Calculated properties

## AsGa2InN2 (P3m1), (10-10)-plane biaxial strain: +3.6%
r2SCAN+SOC results
N(E) within ~0.2 eV of EF: 0.094 states/eV per atom

## SbScSe (P4/nmm), +1.5% uniaxial deformation along [001]
MACE-MPA-0 (machine-learned potential) results
total energy per atom referenced to zero strain: 1.666 meV/atom
axial stress under uniaxial loading (tensile positive): 1.436 GPa

## HfO2 (hafnium(IV) oxide) (P42/nmc), under +5.4% shear between [001] and [110]
M06-2X results
computed minimum vertical band gap: 9.445 eV
measured: unstrained HfO2 (phase not stated): smallest direct gap 5.9 eV

## SrAg2GeS4 (I222)
PBEsol results
GH: 18.00 GPa
Hill-averaged Young's modulus: 48.31 GPa
ν (Hill average): 0.342
longitudinal acoustic velocity (polycrystalline average): 3.947 km/s
transverse wave speed cT in a polycrystalline solid: 1.933 km/s

## GaIn3Se3Te (Pm)
r2SCAN+D3(BJ) results
remark: doubtful
electron effective mass m*: 0.27 m0

## Pd5Pt (P-6m2)
PBEsol results
room-temperature resistivity: 18 μΩ cm

## ScSi2 (scandium disilicide) (P21/m)
PET-OMAD-S (machine-learned potential) results
volume: 16 A^3/atom
measured: ScSi2 (P6/mmm): volume 15.02 Å³/atom (diffraction)

## CuCl3 (C2/m)
r2SCAN+D3(BJ) results
remark: not the ground state
ρ: 3.232 g/cm3
average nearest-neighbor distance: 2.329 angstrom
lattice parameter a: 5.947 angstrom
b: 10.28 angstrom
lattice parameter c: 6.005 angstrom
conventional unit cell angle β: 108.1 degrees

## GeO7Sc2Sn (Cm)
MS2 results
remark: doubtful: it includes the strain energy of another functional's geometry
mixing energy relative to Sc2Ge2O7 and Sc2Sn2O7 in the C2/m structure: -2.513 meV/atom

## NbRh (P4/mmm), +1.6% (100) biaxial strain, out-of-plane dimension fixed
HSE06 results
N(E) within ~0.2 eV of EF: 0.713 states/eV per atom
mean carrier speed at the Fermi energy: 7.004 10⁵ m/s
total energy per atom referenced to zero strain: 14.43 meV/atom
average in-plane stress (tensile positive): 8.912 GPa

## GeSc2Se (R-3m), under +2.25% shear between [0001] and [1-100]
r2SCAN+D3(BJ)+SOC results
N(E) within ~0.2 eV of EF: 0.165 states/eV per atom
mean carrier speed at the Fermi energy: 5.658 10⁵ m/s
total energy per atom referenced to zero strain: 2.216 meV/atom
shear stress σs: 1.565 GPa

## AsGaSiTe (P3m1)
r2SCAN+D3(BJ) results
remark: doubtful
electron effective mass m*: 0.11 m0

## NaLiSn2F6 (R3)
r2SCAN results
remark: doubtful
electron effective mass m*: 0.64 m0

## Ag7Cu (Fmmm)
PET-OMAD-S (machine-learned potential) results
volume: 16 A^3/atom

## AsMg4P2Rb (P4/mmm), +2.4% uniaxial deformation along [100]
PET-OMat-S+D3(BJ) (machine-learned potential) results
remark: without LO-TO splitting
maximum zone-center phonon frequency (no LO-TO splitting): 361 1/cm

## Br3CaIK2 (Cm)
SevenNet-l3i5+D3(BJ) (machine-learned potential) results
formation energy per atom: -2.1 eV atom⁻¹

## AuGeP2 (I-42d)
PBEsol results
volume: 21 A^3/atom

## chalcopyrite CuAlS2 (I-42d), at 8 GPa
HSE06 results
computed minimum vertical band gap: 3.000 eV
measured: CuAlS2 (I-42d) at ambient pressure: band gap 3.5 eV (optical absorption and thermoreflectance)

## AlAsBi3In3 (Pmm2)
r2SCAN results
ρ: 6.554 g/cm3
average nearest-neighbor distance: 2.727 angstrom
lattice parameter a: 4.552 angstrom
b: 9.229 angstrom
lattice parameter c: 6.473 angstrom
average distance between Al and its 4 nearest neighbours: 2.672 angstrom

## PdNb2S4Se2 (C2/m), +0.5% uniaxial strain along [010]
rVV10 results
volume: 21 A^3/atom

## Al2AsBP2 (I-4m2)
PBEsol results
electron effective mass m*: 0.31 m0

## WC-type molybdenum monophosphide, +1.6% uniaxial deformation along [1-100]
HSE06 results
volume: 14 A^3/atom
measured: unstrained MoP (P-6m2): volume 14.35 Å³/atom (diffraction)

## SbTaTi (I4/mmm)
rev-vdW-DF2 results
formation energy per atom: -0.3 eV atom⁻¹

## Cu2SiS3 (Cmc21), -3% biaxial strain in the (001) plane
PBEsol results
lowest optical phonon frequency at Γ (imaginary shown as negative): 71.33 1/cm